Computed values

At the AK13 level, BaMgOS (No. 186) (remark: doubtful) shows a me* of 0.87 m_e.
According to r²SCAN, Cu2CdSnSTe3 (No. 8) (at 1 GPa) has a lowest ω_opt(Γ) (< 0 if imaginary) of 45.92 cm^-1.
According to r²SCAN, Ta4NbW (Amm2) has a mean atomic volume of 17.6 Å³/atom.
According to rev-vdW-DF2, 1T-SnS2 (-3% uniaxial strain along [1-100]) (remark: doubtful: two programs disagree under rev-vdW-DF2) has a κL along the c axis at 300 K of 2.555 W/(m·K). When SnS2 (P-3m1) is measured, the thermal conductivity is 3.45 W/(m K) (nanostructure, 16 nm, in the basal plane, 295 K, microfabricated thermoelectric measurement platform).